Simulation summary

- CoMn$_{2}$O$_{6}$, sheet: r2SCAN meta-GGA largest atomic spin magnetic moment 2.688 Bohr magnetons
- Ti5In3 (space group Cmmm): r2SCAN meta-GGA average DOS within approximately ±0.4 eV of the Fermi level 1.127 states/eV per atom
- La$_{4}$O$_{12}$Ti$_{3}$ (space group R$\bar{3}$, no. 148): HSE06 hybrid DFT mean atomic volume 12.2 Å³ per atom; vs experimental value: volume = 12.33 Å³/atom (diffraction)
- Co$_{3}$RhSc$_{2}$Sn$_{2}$ (space group Fmmm, no. 69): DFT (PBEsol) bulk elastic modulus 152 GPa
- LaNNi (space group P4$_{2}$/mmc, no. 131): HSE06 hybrid DFT bulk elastic modulus 130 GPa
- In$_{2}$IrO$_{6}$(001) (space group P4$_{2}$/mnm, no. 136), film thickness 4.9 Å: DFT-LDA net magnetization 0.00 μB per atom
- Sc3ZnN (space group Imma), neutral N vacancy, 30-atom cell: r2SCAN meta-GGA average outward displacement of the defect's nearest neighbors 0.050 Å, largest displacement of a host atom 0.066 Å
- V2GaC MAX phase, hafnium replacing gallium (Hf_Ga), 1 in 8: HSE06 hybrid DFT average DOS within approximately ±0.4 eV of the Fermi level 0.410 states/eV per atom
- CsKS(100) (space group P4/nmm, no. 129), film thickness 15.1 Å: HSEsol E$_{vac}$ − E$_{CBM}$ 0.98 eV
- CuGeIrS$_{4}$ (space group Imma, no. 74): HSE06 hybrid DFT theoretical largest E$_{g}$ near the Fermi energy 1.371 eV, theoretical E$_{LUMO}$ − E$_{HOMO}$ 1.371 eV
- Ge$_{2}$N$_{4}$Sn (space group Fd$\bar{3}$m, no. 227), neutral point defect V$_\text{Ge}$, supercell of 28 atoms: DFT (PBEsol) net magnetic moment of the simulation cell (spin only) 4 Bohr magnetons, largest atomic spin magnetic moment 0.481 Bohr magnetons
- CdMgTe$_{3}$Zn (space group Imm2, no. 44): HSE06 hybrid DFT formation energy -0.74 eV atom⁻¹
- Ti2CuAl4 (space group R3m), (11-20) surface, 4.2 Å film: HSE06 hybrid DFT theoretical electronic band gap 0.00 eV
- BaGaPd(110) (space group P2$_{1}$3, no. 198), film thickness 9.6 Å: DFT-LDA (remark: doubtful: it includes the strain energy of another functional's geometry) E$_{surf}$ 0.87 J m⁻²
- PSSc$_{4}$Se$_{2}$ (space group P2/m, no. 10), neutral point defect Se$_\text{S}$, relative to the pure elements, supercell of 32 atoms: MACE-MPA-0 (machine-learned potential) defect formation energy 0.60 eV
- Mo$_{2}$S$_{7}$TeTi$_{2}$ (space group P3m1, no. 156), neutral point defect V$_\text{S}$ (site 4 of 7), supercell of 36 atoms: r²SCAN+D3(BJ) (remark: doubtful) net magnetic moment of the simulation cell (spin only) 2.398 Bohr magnetons
- Co$_{3}$FeGe(001) (space group Cmcm, no. 63), film thickness 4.0 Å: HSE06 hybrid DFT net magnetization 1.81 μB per atom
- TlSeO2F (space group P21/m): r2SCAN meta-GGA formation energy -1.21 eV atom⁻¹
- Mo$_{2}$NiRh(100) (space group I4/mmm, no. 139), film thickness 3.7 Å: DFT (PBEsol) vacuum work function 4.50 eV
- Co5Cu2 (space group P3m1): PET-OMat-S (machine-learned potential) elastic stiffness coefficient c$_{44}$ 59.08 GPa, Poisson's ratio (Hill) 0.303
- LiSnS2 (space group R-3m), (11-20) surface, 9.4 Å film: r2SCAN meta-GGA vacuum work function 4.65 eV
- cubic NSc: DFT-LDA average DOS within approximately ±0.4 eV of the Fermi level 0.045 states/eV per atom
- AlGeNi (space group F$\bar{4}$3m, no. 216): r2SCAN meta-GGA cell length a 5.591 Å
- Pt6Te7I (space group Cm), close pair: HISS (remark: doubtful: it includes the strain energy of another functional's geometry) pair interaction energy (negative = attractive) -0.258 eV